First-principles data

Formula & Space group & Case & expt. & Functional & Remark & Result \\
\hline
alpha-CsCl & Pm-3m & I(Cl) center, substituted fraction x = 1/16 & - & DFT-LDA & doubtful: it includes the strain energy of another functional's geometry & substitution energy 1.00 eV \\
ZrTaVSi6 & P2 & - & - & LDA+SOC & - & density of states within about 0.4 eV of the Fermi level 0.306 states/eV per atom \\
Hf2Sn2Se3S5 & P1 & As(S) center (site 1 of 5), substituted fraction x = 1/10 & - & PBE+D3(BJ) & - & substitution energy 2.69 eV \\
ZrHfCN & I-4m2 & - & - & DFT (PBEsol) & - & energy of formation -1.54 eV/atom \\
In3GaN4 & P-43m & neutral Ga(In) center, 32-atom host supercell, chemical potentials taken from the elemental phases & - & revPBE+D3(BJ) & doubtful: it includes the strain energy of another functional's geometry & defect formation energy -1.21 eV \\
Co4Pd3 & C2/m & - & - & rVV10 & doubtful: the average over energy may be far from the value at the Fermi level itself, and can even change the other way & density of states within about 0.4 eV of the Fermi level 1.037 states/eV per atom; spin polarisation near the Fermi level -60.60 % \\
InN & - & (11-20) film, ~7 Å thick, outermost In replaced by Al & - & DFT (PBEsol) & - & electron affinity 4.47 eV \\
CoRhCu2Al8 & P422 & - & - & PET-OMat-S (machine-learned potential) & - & energy of formation -0.35 eV/atom \\
AlSe & C2/m & sheet, 2 ML & - & DFT-LDA & - & mean electron mass 0.35 m_e \\
β-HgS & F-43m & (110) surface, 4.2 Å film & HgS (F-43m): optical gap 0.54 eV (film, absorption edge from transmission and reflection) & HSE06 hybrid DFT & - & computed smallest direct gap 2.106 eV \\
PtSn4 & Ccce & - & - & PET-OMat-S (machine-learned potential) & - & energy of formation -0.29 eV/atom \\
(0001) β-Si3N4 surface & P63/m & 7.3 Å thick film & - & DFT (PBEsol) & - & mean distance to the nearest neighbour 1.687 Å; distance between the film's outermost nuclei 6.421 Å; shortest distance between two atoms 1.614 Å \\
Sc3GaO6 & R-3 & - & - & SCAN & - & computed band gap 4.86 eV \\
NbP & P-6m2 & - & - & DFT (PBE) & - & density of states within about 0.4 eV of the Fermi level 0.301 states/eV per atom \\
(110) 3C-SiC surface & F-43m & film thickness: 6.2 Å, termination: H & bulk SiC (3C, F-43m): smallest direct gap 6.0 eV (298 K) & PBE+D3(BJ) & - & computed smallest direct gap 2.461 eV \\
MgBe4Au3 & R3 & neutral Mg(Au) center, 32-atom host supercell, chemical potentials taken from the elemental phases & - & DFT (PBE) & - & defect formation energy 0.92 eV \\
1T-TiSe2 & - & sheet, thickness 1 layer & - & rev-vdW-DF2 & - & work function 5.53 eV \\
Pt2AgZn & P4/mmm & Au(Ag) center, substituted fraction x = 1/8 & - & DFT (PBEsol) & - & density of states within about 0.4 eV of the Fermi level 0.378 states/eV per atom \\
(0001) β-Sn3N4 surface & - & 8.6 Å thick film & Sn3N4 (Fd-3m): ionisation energy 5.9 eV (film) & DFT (PBEsol) & - & ionization energy 5.79 eV \\
TiRuNiAl & P4mm & - & - & DFT (PBEsol) & - & energy of formation -0.66 eV/atom \\
GeHfSiO6 & P2 & - & - & DFT (PBEsol) & doubtful: it includes the strain energy of another functional's geometry & energy of mixing from GeSi2O6 and GeHf2O6 in the C222 structure -2.833 meV/atom \\
CoAl2O4 & Fd-3m & neutral Al(Co) center, simulation box of 28 atoms & - & DFT-LDA & - & mean outward shift of the defect site's first shell of neighbours -0.114 Å; largest shift of a host atom 0.118 Å \\
Pb3CSe & P3m1 & - & - & rev-vdW-DF2 & - & energy of formation 0.48 eV/atom \\
(11-20) WC-type NbN surface & - & 5.9 Å thick film & NbN (phase not stated): work function 3.92 eV & DFT (PBE) & - & work function 4.00 eV \\
InGaPAs & I212121 & Se substituting for As, 1 in 8 & - & PET-OMat-S (machine-learned potential) & - & substitution energy -0.30 eV \\
(001) Li9Bi2Sb surface & Immm & 21.0 Å thick film & - & r²SCAN+D3(BJ) & - & surface energy 0.75 J/m2 \\
(0001) TaGe2 surface & P6222 & 4.5 Å thick film & - & DFT (PBEsol) & - & mean distance to the nearest neighbour 2.630 Å; distance between the film's outermost nuclei 2.516 Å; shortest distance between two atoms 2.630 Å \\
Hf5CP3N & Cm & - & - & DFT (PBE) & - & energy of formation -1.15 eV/atom \\
defect chalcopyrite CdAl2Se4 & I-4 & neutral Cd(i) center, simulation box of 35 atoms & CdAl2Se4 (I-4): optical gap 2.95 eV (assuming a direct transition, at room temperature, by optical transmittance and reflectance, on a single crystal) & optB86b-vdW & - & computed widest gap near the Fermi level 1.929 eV; computed gap between filled and empty levels 0.000 eV \\
Th & Fm-3m & (110) surface, 8.8 Å film & - & r2SCAN meta-GGA & - & mean distance to the nearest neighbour 3.422 Å; distance between the film's outermost nuclei 6.757 Å; shortest distance between two atoms 3.379 Å \\
HfZrTi2Si8 & Cm & Ta(Ti) center, substituted fraction x = 1/4 & - & DFT-LDA & - & density of states within about 0.4 eV of the Fermi level 0.325 states/eV per atom \\
InSbSe3 & - & neutral Se(Sb) center in a sheet, simulation box of 20 atoms & - & DFT (PBEsol) & doubtful & work function 4.91 eV \\